First-principles data

With GGA-PBE, we obtain for a sheet of PtS2 (+4% biaxial strain in its plane) a harmonic mean of the directional hole effective masses of 0.811 mₑ, an elastic strain energy of 37.09 meV per atom and an average in-plane stress (tensile positive) of 3.899 N/m.
Calculations on rock-salt barium selenide (under uniaxial strain of +3.6% in the [111] direction) with GGA-PBEsol (remark: without LO-TO splitting) yield a highest-frequency Γ mode without LO–TO splitting of 105 1/cm. In the lab, unstrained BaSe (Fm-3m) shows a highest zone-centre phonon of 100 cm⁻¹ (infrared reflection TO mode).